crystal & symmetry & case & functional & volume [Å³ per atom] & experimental value \\
\hline
PbSeS & Ima2 & - & ωB97X & 26.7 & - \\
ReRuRhGe & F-43m & - & DFT (r2SCAN) & 14.3 & - \\
KTlBa2Br6 & R3 & - & r²SCAN+rVV10 & 41.4 & - \\
In$_2$Sb$_2$Te$_3$SSe$_2$ & Pm & - & HSE06+D3(BJ) & 29.0 & - \\
LuZrTi$_2$P$_2$ & I4mm & biaxially strained by +1.5% in the (001) plane & OFR2 & 17.2 & - \\
AlGaSe5 & I-4 & - & hybrid DFT (HSE06) & 25.3 & - \\
CuSnBi & F$\bar{4}$3m & at p = 4.5 GPa & DFT (r2SCAN) & 22.9 & - \\
silver tantalate (AgTaO$_3$) & R$\bar{3}$c & - & hybrid DFT (HSE06) & 12.2 & AgTaO3 (R3c): volume = 12.10 Å³/atom (diffraction) \\